O₃PTl [P4̄2₁c, no. 114] by r2SCAN+rVV10 => shear modulus 10 GPa, Young's modulus 27 GPa
YOsIrB2 [F222] by GGA-PBE => shear modulus 52 GPa, Young's modulus 144 GPa
GaGeYb [P6₃/mmc, no. 194] by r²SCAN => shear modulus 37.9 GPa, Young's modulus 94 GPa
CdSiTe₄Tl₂ [I4̄2m, no. 121] by r²SCAN => shear modulus 11 GPa, Young's modulus 29 GPa
Li₂Ni₃Si [P6₃/mmc, no. 194] by r²SCAN => shear modulus 55 GPa, Young's modulus 142 GPa
B₄CeOs₅ [P2/m, no. 10] by r²SCAN => shear modulus 150 GPa, Young's modulus 384 GPa
Co₂MgO₄ [Fd3̄m, no. 227] by r2SCAN+U => shear modulus 86 GPa, Young's modulus 228 GPa
TlAgCdSe2 [P2/m] by r2SCAN+rVV10 => shear modulus 11 GPa, Young's modulus 31 GPa
MgSe₂Zr [P6₃/mmc, no. 194] by r²SCAN => shear modulus 55 GPa, Young's modulus 138 GPa
Li2CeP2 [P-3m1] by r²SCAN => shear modulus 37.4 GPa, Young's modulus 92 GPa
Ag₂Ba₂Pt₈Zn₇ [C2/m, no. 12] by r²SCAN => shear modulus 45 GPa, Young's modulus 119 GPa
TaV2 [P63/mmc] by GGA-PBE => shear modulus 57 GPa, Young's modulus 155 GPa; vs expt.: TaV2 (Fd-3m): shear modulus 47.8 GPa (10 K, resonant ultrasound spectroscopy); TaV2 (alloy, Im-3m): Young's modulus 143.8 GPa (295 K, resonant ultrasound spectroscopy)
La₅N₁₀V₄ [I4/mmm, no. 139] by GGA-PBE => shear modulus 94 GPa, Young's modulus 233 GPa
NiPd₂Ti [Cmcm, no. 63], non-spin-polarized by r²SCAN => shear modulus 67 GPa, Young's modulus 182 GPa
LuNi₅ [P6/mmm, no. 191] by r²SCAN => shear modulus 83.5 GPa, Young's modulus 216 GPa
C₂K₂MgO₆ [R3̄m, no. 166] by r2SCAN+rVV10 => shear modulus 26.6 GPa, Young's modulus 70.8 GPa
Ca2Be4Ge3B6 [P4/mmm] by GGA-PBE => shear modulus 52 GPa, Young's modulus 132 GPa
Cu₂NaO₄Y [P4/mmm, no. 123] by r2SCAN+rVV10 => shear modulus 59.1 GPa, Young's modulus 152 GPa
CrTiO4 [Pmn21] by r2SCAN+U => shear modulus 114 GPa, Young's modulus 294 GPa
double perovskite IrMgO₆Pr₂ by r²SCAN => shear modulus 65 GPa, Young's modulus 173 GPa
β-Be₃N₂ by r2SCAN+rVV10 => shear modulus 190 GPa, Young's modulus 445 GPa
CoPTi [Pnma, no. 62] by r²SCAN => shear modulus 142 GPa, Young's modulus 352 GPa
B₂CNi₂Y [I4/mmm, no. 139] by r²SCAN => shear modulus 82 GPa, Young's modulus 215 GPa
Ba₂F₆Ni [I4/mmm, no. 139] by r2SCAN+U => shear modulus 34 GPa, Young's modulus 88 GPa
MgS₂Sc [R3̄m, no. 166] by r²SCAN => shear modulus 59 GPa, Young's modulus 146 GPa
BeFe₂V [Fm3̄m, no. 225] by r²SCAN => shear modulus 117.1 GPa, Young's modulus 298 GPa
CoGaZr [P6̄2m, no. 189] by GGA-PBE => shear modulus 62 GPa, Young's modulus 164 GPa
Zr2FeNiSi2 [P-62m], no spin by r²SCAN => shear modulus 94 GPa, Young's modulus 241 GPa
AlPdSc [Pnma, no. 62] by r²SCAN => shear modulus 31 GPa, Young's modulus 85 GPa
AuCoO₂ [P6₃/mmc, no. 194] by r2SCAN+U => shear modulus 77 GPa, Young's modulus 206 GPa
CrSn2TaO6 [R3] by r2SCAN+rVV10 => shear modulus 29 GPa, Young's modulus 71 GPa
NaO₂PbTl [P2₁/m, no. 11] by r2SCAN+rVV10 => shear modulus 20 GPa, Young's modulus 50 GPa